{"compound": "cubic NbSrO3", "system": "at 10 GPa", "method": "PBEsol", "electronic DOS in a window of about ±0.2 eV centered on the Fermi energy [states/eV per atom]": 0.219}
{"compound": "Sb5AlN3As3", "space_group": "P3m1", "method": "PBEsol", "electronic DOS in a window of about ±0.4 eV centered on the Fermi energy [states/eV per atom]": 0.425}
{"compound": "PbFe", "space_group": "P6/mmm", "method": "LDA", "volume [Å3/atom]": 18.2}
{"compound": "Ba4AsSe3", "space_group": "Pm-3m", "method": "PET-MAD-S 1.6 (machine-learned potential)", "incompressibility [GPa]": 39}
{"compound": "GaScYN3", "space_group": "Imm2", "method": "PET-OMAD-S+D3(BJ) (machine-learned potential)", "remark": "without LO-TO splitting", "highest-frequency Γ mode without LO–TO splitting [cm^-1]": 596}
{"compound": "ZnPt2Fe", "space_group": "P4/mmm", "system": "+1.2% biaxial strain in the (001) plane", "method": "PBEsol+SOC", "electronic DOS in a window of about ±0.2 eV centered on the Fermi energy [states/eV per atom]": 0.488, "maximum local spin moment [Bohr magnetons]": 2.959, "maximum absolute site-resolved orbital moment m_orb [Bohr magnetons]": 0.063}
{"compound": "HfPbLa2O6", "space_group": "R3", "method": "SevenNet-0 (machine-learned potential)", "formation energy [eV/atom]": -3.01}
{"compound": "ordered HgS0.5Te0.5", "space_group": "R3m", "method": "revM06", "calculated band gap [eV]": 0.70}
{"compound": "Ga4SnSb2Te", "space_group": "Fmm2", "system": "Fmm2 order", "method": "HSE06", "hole effective mass (harmonic mean over directions) [m_e]": 0.063}
{"compound": "A15 CoV3", "system": "+3% uniaxial strain along [110], other dimensions held", "method": "HSE03", "energy relative to the unstrained structure [meV per atom]": 12.65, "uniaxial tensile stress (negative in compression) [GPa]": 10.92}
{"compound": "Cu4CdMgP4", "space_group": "C2/m", "method": "r2SCAN", "volume [Å3/atom]": 16.0}
{"compound": "vanadium(II) selenide (VSe)", "space_group": "Cmcm", "system": "+3% uniaxial strain along [010], other dimensions held", "method": "PBEsol", "maximum local spin moment [Bohr magnetons]": 2.058, "energy relative to the unstrained structure [meV per atom]": 4.416, "uniaxial tensile stress (negative in compression) [GPa]": 3.005}
{"compound": "Hf3SSeTe4", "space_group": "P3m1", "system": "+0.8% biaxial strain in the (0001) plane", "method": "r2SCAN+D3(BJ)", "unit-cell parameter a [Å]": 3.900, "lattice parameter c [Å]": 19.58, "crystal density [g/cm^3]": 7.449, "average nearest-neighbor distance ⟨d_NN⟩ [Å]": 2.761, "shortest bond length from Hf to its first coordination sphere [Å]": 2.564, "largest Hf–ligand distance in the first coordination shell [Å]": 2.886}
{"compound": "tungsten monocarbide (WC)", "space_group": "I41/amd", "system": "on the lattice of WB", "method": "PBEsol", "electronic DOS in a window of about ±0.2 eV centered on the Fermi energy [states/eV per atom]": 0.406}
{"compound": "Al2In3As2Sb3", "space_group": "R3m", "system": "-2% biaxial strain in the (0001) plane", "method": "PBEsol", "volume [Å3/atom]": 28.9}
{"compound": "Ni4SnSb", "space_group": "P4mm", "system": "+4.5% shear strain between [001] and [110]", "method": "LDA", "calculated band gap [eV]": 0.00}
{"compound": "Sn2InAuCu", "space_group": "P3m1", "method": "HISS", "calculated band gap [eV]": 0.00}
{"compound": "C18H10Cl2N2O4", "space_group": "P21/c", "system": "at 6 GPa", "method": "optPBE-vdW", "volume [Å3/atom]": 8.6, "measured": "C18H10Cl2N2O4 (P21/c) at ambient pressure: volume = 10.73 Å³/atom (305 K, diffraction)"}
{"compound": "PtCaO3", "space_group": "P63mc", "method": "PBEsol", "remark": "doubtful: the cell is unstable against strain in DFT", "elastic stiffness constant C11 [GPa]": 75.52, "elastic stiffness constant C12 [GPa]": 15.47, "elastic stiffness constant C13 [GPa]": 11.87, "elastic stiffness constant C33 [GPa]": 272.8, "elastic stiffness constant C44 [GPa]": -35.47}
{"compound": "Cu2AgCo2", "space_group": "I4mm", "method": "EAM (force field)", "lowest optical phonon frequency at Γ (imaginary shown as negative) [cm^-1]": 83.47}
{"compound": "AlCuMg2Te4", "space_group": "I-42m", "method": "r2SCAN", "hole effective mass (harmonic mean over directions) [m_e]": 0.561, "arithmetic mean of the Voigt and Reuss shear moduli [GPa]": 18.15, "modulus of elasticity (Hill average) [GPa]": 48.00, "elastic stiffness constant C11 [GPa]": 59.35, "elastic stiffness constant C12 [GPa]": 36.99}
{"compound": "Sr6SbP5", "space_group": "P31m", "system": "on the lattice of Ca6SbP5", "method": "BLYP", "remark": "doubtful: the gap is so narrow that the bands may be inverted", "hole effective mass (harmonic mean over directions) [m_e]": 0.522}
{"compound": "GeSi5", "space_group": "P2/c", "system": "+3% biaxial strain in the (001) plane, other dimensions held", "method": "BEEF-vdW", "hole effective mass (harmonic mean over directions) [m_e]": 0.183, "energy relative to the unstrained structure [meV per atom]": 21.82, "average of the two in-plane principal stresses (tension taken as positive) [GPa]": 5.271}
{"compound": "NiNbTa", "space_group": "Fmmm", "method": "LDA", "electronic DOS in a window of about ±0.2 eV centered on the Fermi energy [states/eV per atom]": 1.106}